## ordered In0.25Ga0.75Te0.25Se0.5S0.25 (Pm, monoclinic)
DFT-r2SCAN results
m_e*: 0.19 m0

## CaMg2Hg3O6 (C2/m)
DFT-PBEsol results
remark: doubtful
m_e*: 0.51 m0

## Co7Ag (P1, triclinic), Au replacing Ag (AuAg), site fraction 1/4
DFT-PBEsol results
substitutional energy: -0.51 eV

## Co4Ag5Cu3 (P3m1, trigonal), Fe replacing Co (FeCo) (next to 9 Co and 3 Cu), 8.33% Fe substitution
DFT-PBEsol results
density of electronic states g(E) within roughly 0.4 eV on either side of the Fermi level: 0.695 states/eV per atom
spin polarization near the Fermi level: -54.16 %
total spin moment per cell: 21.62 μB
highest spin moment of any atom: 2.777 μB

## YPtGa4 (Cmcm, orthorhombic)
optB88-vdW results
density of electronic states g(E) within roughly 0.4 eV on either side of the Fermi level: 0.293 states/eV per atom

## ScGe3 (Cmcm), neutral Ge-on-Sc antisite, 32-atom cell, Ge-rich
DFT-HSE06 results
remark: doubtful: it includes the strain energy of another functional's geometry
E_f: 2.58 eV

## NbMnAu2 (P4/mmm, tetragonal), neutral Au-on-Mn antisite (AuMn), 32-atom supercell, referenced to the pure elements
DFT-HSE06 results
remark: doubtful: it includes the strain energy of another functional's geometry
E_f: 0.36 eV

## Zr2CoSi2 (C2/m), (010) surface, 3.8 Å film
HSE12s results
calculated E_gap: 0.00 eV

## hexagonal TaSi2, Sb replacing Ta (SbTa), 16.7% Sb substitution
DFT-PBEsol results
density of electronic states g(E) within roughly 0.4 eV on either side of the Fermi level: 0.273 states/eV per atom

## Si3C2Ge (Cm)
DFT (LDA) results
remark: doubtful: it includes the strain energy of another functional's geometry
ΔE_f: 0.28 eV atom⁻¹

## Sc3Si5 (P-62m, hexagonal)
PET-OMAD-S (machine-learned potential) results
mean atomic volume: 16.4 Å^3/atom

## (100)-oriented ScNiSn surface (Pnma, orthorhombic), film thickness 6.6 Å
DFT-HSE06 results
remark: doubtful: it includes the strain energy of another functional's geometry
E_surf: 1.59 J m⁻²

## MgPt2Ga (P63/mmc, hexagonal)
HISS results
density of electronic states g(E) within roughly 0.2 eV on either side of the Fermi level: 0.257 states/eV per atom

## Ga7AlP8 (Pm), neutral P vacancy (site 3 of 6), 32-atom cell, from the pure elements
PBEsol+D3(BJ) results
remark: doubtful: it includes the strain energy of another functional's geometry
E_f: 3.56 eV

## In5Al2PAs6 (I-4m2, tetragonal)
DFT-PBEsol results
calculated largest gap near E_F: 0.286 eV
calculated HOMO-LUMO energy gap ΔE_HL: 0.286 eV

## LaIrNi2 (R3m, rhombohedral), Ag replacing Ir (AgIr), site fraction 1/8
SOGGA results
remark: doubtful: it includes the strain energy of another functional's geometry
substitutional energy: 0.85 eV

## YCuSi (P63/mmc), neutral Y interstitial, 24-atom cell, from the pure elements
r²SCAN+D3(BJ)-ATM results
E_f: 3.43 eV

## LiAuP2 (C2/m, monoclinic), Hg replacing Au (HgAu), site fraction 1/12
DFT-HSE06 results
remark: doubtful: it includes the strain energy of another functional's geometry
substitutional energy: 0.89 eV

## wolframite-type MgMoO4, P replacing O (PO) (next to 1 Mg and 2 Mo), 6.25% P substitution
TPSSh results
remark: doubtful
calculated largest gap near E_F: 1.142 eV
expt.: MgMoO4 (C2/m): optical gap 4.97 eV (the energy at which the edge's Urbach tails converge, from 100 to 500 K, by optical absorption, on a single crystal)

## Cd2HgSeTe2 (C2), neutral Hg-on-Te antisite, 24-atom cell, from the pure elements
DFT (LDA) results
remark: doubtful: it includes the strain energy of another functional's geometry
E_f: 1.37 eV

## scheelite-type LuVO4 (I41/a), Ti substituting for Lu, 1 in 4
r²SCAN+D3(BJ) results
total spin moment per cell: 0.999 μB
highest spin moment of any atom: 0.711 μB

## Ti2W3 (R-3m, rhombohedral)
PBEsol+DMFT results
largest long-lived d-shell local moment in the paramagnetic state: 0.179 μB
largest instantaneous d-shell magnetic moment: 1.610 μB
mass enhancement factor: 1.113

## V5MoMn4 (P4/mmm, tetragonal)
PET-OMat-S (machine-learned potential) results
C44: 73.56 GPa
Poisson's ratio from the Hill-averaged bulk and shear moduli: 0.307
longitudinal wave speed c_L in a polycrystal: 6.727 km s⁻¹
transverse elastic wave velocity in the polycrystal: 3.550 km s⁻¹
Debye temperature (elastic): 510.2 K

## NbMoS2Se2 (Pm, monoclinic), As replacing Se (AsSe) (site 4 of 4), site fraction 1/8
r²SCAN+D3(BJ) results
density of electronic states g(E) within roughly 0.4 eV on either side of the Fermi level: 0.376 states/eV per atom